Calculated properties

Calculations on RbTa7Mo2N10 [Amm2, No. 38] with r²SCAN+rVV10 yield a cell volume per atom of 12.8 Å3/atom.
In the lab, Er2SiO5 (P21/c) shows a volume of 12.28 Å³/atom (diffraction). Calculations on erbium oxyorthosilicate [C2/c, No. 15] with r2SCAN yield a cell volume per atom of 12.2 Å3/atom.
Calculations on NiTi11O24 [Cmmm, No. 65] with r²SCAN+U yield a cell volume per atom of 10.3 Å3/atom.
Calculations on KSr2GdSn12O16 [P3, No. 143] with r2SCAN yield a cell volume per atom of 18.7 Å3/atom.
With r2SCAN, we obtain for Ti2BiN [Pmmn, No. 59] a cell volume per atom of 17.4 Å3/atom.
Calculations on La4GaTe3 [P2/c] with r²SCAN+rVV10 yield a cell volume per atom of 33.4 Å3/atom.
Calculations on Ag9Ta8O24 [R-3, No. 148] with r2SCAN yield a cell volume per atom of 13.7 Å3/atom.
Calculations on In16Mo7SeO48 [Cmmm, No. 65] with r²SCANh yield a cell volume per atom of 12.1 Å3/atom.
With r2SCAN, we obtain for ScTi5N3 [P2/m, No. 10] a cell volume per atom of 12.8 Å3/atom.
Calculations on Zn2InSbN4 [I-4, No. 82] with r²SCAN+rVV10 yield a cell volume per atom of 13.4 Å3/atom.
With r2SCAN, we obtain for Fe2ZrGa [Fm-3m, No. 225] a cell volume per atom of 14.9 Å3/atom.
Calculations on Rh2InH2 [I4/mmm, No. 139] with r²SCAN+rVV10 yield a cell volume per atom of 10.5 Å3/atom.
With r2SCAN, we obtain for ZnBeS2 [Pna21, No. 33] a cell volume per atom of 16.8 Å3/atom.
Calculations on Rb3NaMg6Sn2O12 [C2/m] with r²SCAN+rVV10 yield a cell volume per atom of 12.0 Å3/atom.
With r²SCAN+rVV10, we obtain for Nb2Pt9B4 [P4/mmm, No. 123] a cell volume per atom of 15.2 Å3/atom.
Calculations on Sr6CrTi5IrV11O48 [P1] with r2SCAN yield a cell volume per atom of 14.3 Å3/atom.
With r2SCAN, we obtain for Cr2Be3Si [P4332, No. 212] (no spin) a cell volume per atom of 9.4 Å3/atom.
Calculations on Bi2Sc6N3S2 [P-3m1, No. 164] with r2SCAN yield a cell volume per atom of 17.4 Å3/atom.
Calculations on InSn2Sb [I-42d, No. 122] with r²SCAN+rVV10 yield a cell volume per atom of 35.2 Å3/atom.
Calculations on Zr8Sn2N7 [P-3m1, No. 164] with r²SCAN+rVV10 yield a cell volume per atom of 14.3 Å3/atom.
Calculations on BaPbCdF6 [P3m1, No. 156] with r²SCAN+U yield a cell volume per atom of 16.7 Å3/atom.
Calculations on KBaBiSnO6 [F-43m, No. 216] with r2SCAN yield a cell volume per atom of 14.3 Å3/atom.
With r²SCAN+rVV10, we obtain for HfNb3Se2 [P21/m, No. 11] a cell volume per atom of 19.3 Å3/atom.
With r2SCAN, we obtain for WIr [Pmma, No. 51] a cell volume per atom of 14.9 Å3/atom.